- B2 NiGa: MACE-MPA-0 (a learned potential that was trained on PBE), at its own relaxed structure and not DFT's formation energy -0.37 eV per atom [experiment: formation enthalpy = -89.7 kJ/mol (give or take 0.02, by high-temperature direct synthesis calorimetry)]
- orthorhombic gadolinium orthoferrite, at the r2SCAN+rVV10 geometry: DFT-HSE06 (remark: on the structure from r²SCAN+rVV10) electronic permittivity 5.11
- cubic BaZrO3 (space group Pm-3m): DFT-PBE formation energy -3.28 eV per atom [experiment: formation enthalpy = -1769 kJ/mol, or -3.6669 eV/atom (cubic, 298 K)]
- perovskite KMgF3 (space group Pm-3m): revPBE (remark: the highest polar mode's) TO phonon at Γ 379 cm⁻¹